Calculated properties

Compound  Space group  Functional  Remark  CBM effective mass [m₀]  measured
Ba₂SnF₈  C2/m, monoclinic  PBEsol  -  0.79  -
NaTlI₂  R3m, rhombohedral  LDA  doubtful  0.49  -
GaNbO₄  F-43m, cubic  WC  -  3.55  -
Be₃ZnS₃Se  P3m1, trigonal  mTASK  -  0.54  -
ZnVO₃  Cmcm, orthorhombic  r2SCAN+D3(BJ)-ATM  doubtful  1.88  -
CuBiZrS₄  Imma, orthorhombic  r2SCAN  -  0.35  -
GeSnS₃Se  Pm, monoclinic  MS0  doubtful  0.54  -
SnTiO₃  P2₁/m, monoclinic  LDA+U  -  0.62  -
AgIn₅S₈  P-42m, tetragonal  SCAN  -  0.21  AgIn5S8 (alloy, Fd-3m): electron mass = 0.2 m_e (fit to temperature-dependent Hall data)
In₂SSe₂  Cc, monoclinic  PBEsol  -  0.13  -
SrOBr  C2/m, monoclinic  LDA  doubtful  1.86  -
CdInPSe  R3m, rhombohedral  PBEsol  -  0.04  -
In₄P₂AsSb  P-42m, tetragonal  TASK  -  0.06  -
Na4AgI5  Immm  PBEsol  -  0.28  -
ScTlSnBr₆  P312, trigonal  r2SCAN  -  2.99  -
SiGe₃N₄  Pm, monoclinic  PBEsol  -  0.45  -
Sr4P2BrI  R-3m  r2SCAN  -  0.45  -
CsYBiH  P3m1, trigonal  PBEsol  doubtful  2.66  -
CsLiSnBr5Cl  P1  r2SCAN  -  1.01  -
K₂CaI₂Br₂  Cm, monoclinic  r2SCAN  doubtful  0.78  -
Rb₂P₃N₃  Fmmm, orthorhombic  PBEsol  doubtful: the gap is so narrow that the bands may be inverted  0.15  -
Fr₂ZnTe₂  Ibam, orthorhombic  r2SCAN  -  0.21  -
Cu₂CdGeSSe₃  Cm, monoclinic  r2SCAN  -  0.06  -
Cd3HgZn2Te6  P3m1  r2SCAN  -  0.07  -
AuRhO₂  P6₃/mmc, hexagonal  LDA+U  -  0.53  -
ZnGaAlS₃O  P1, triclinic  r2SCAN  -  0.29  -
Cd₄Zn₃S₅Te₂  R3m, rhombohedral  HSE06  -  0.14  -
WMoSSe3  Pmn21  LDA  doubtful  0.49  -
CaMgIn4O8  Pm  HSE06  -  0.30  -
KNa₂P  Pmmn, orthorhombic  LDA  -  0.10  -
MgYGaO₄  Imma, orthorhombic  LDA  -  0.31  -
PbMg₂H₆  P4/mmm, tetragonal  PBEsol  -  0.37  -